Simulation summary

Task: estimate the r2SCAN+rVV10 result for tetragonal BeHg3Se4 (space group I-42m, no. 121).
Answer: compression modulus 59 GPa

Task: estimate the r2SCAN meta-GGA result for orthorhombic GaLi3Cs2O4 (space group Ibam, no. 72).
Answer: compression modulus 52 GPa

Q: What does r2SCAN meta-GGA give for half-Heusler TiCoSb (space group F-43m)?
A: The compression modulus is 154 GPa.

Task: estimate the r2SCAN+rVV10 result for orthorhombic Sn6CsTe8 (space group Immm, no. 71).
Answer: compression modulus 35 GPa

Task: estimate the r2SCAN+rVV10 result for L1₁-ordered CuPt.
Answer: compression modulus 229 GPa

Task: estimate the r2SCAN+rVV10 result for GaSiO3 (space group P-31m).
Answer: compression modulus 162 GPa

Q: What does r2SCAN+rVV10 give for Ba3Sn2 (space group P4/mbm)?
A: The compression modulus is 25 GPa.

Task: estimate the r2SCAN meta-GGA result for tetragonal Ga3Ta5 (space group I4/mcm, no. 140).
Answer: compression modulus 196 GPa

Task: estimate the r2SCAN meta-GGA result for tetragonal SnBa3O5 (space group I4/mcm, no. 140).
Answer: compression modulus 68 GPa

Q: What does r2SCAN+rVV10 give for tetragonal CuCaSF (space group P4/nmm, no. 129)?
A: The compression modulus is 86 GPa.

Q: What does r2SCAN meta-GGA give for orthorhombic AlSc2B6 (space group Pbam, no. 55)?
A: The compression modulus is 197 GPa.

Task: estimate the r2SCAN+rVV10 result for RbIn2As2 (space group P63/mmc).
Answer: compression modulus 38 GPa

Task: estimate the r2SCAN meta-GGA result for orthorhombic Ga2Ag4Ba (space group Cmmm, no. 65).
Answer: compression modulus 61 GPa

Q: What does r2SCAN meta-GGA give for orthorhombic Ga2Pb2S5 (space group Pna21, no. 33)?
A: The compression modulus is 28 GPa.

Q: What does r2SCAN+rVV10 give for alpha-PbO2-type SnO2 (space group Pbcn)?
A: The compression modulus is 204 GPa.
As measured, SnO2 (Pbcn) has a bulk modulus of 208 GPa (powder, X-ray diffraction in a diamond anvil cell).

Q: What does r2SCAN+rVV10 give for orthorhombic Sc2TeSe2 (space group Immm, no. 71)?
A: The compression modulus is 49 GPa.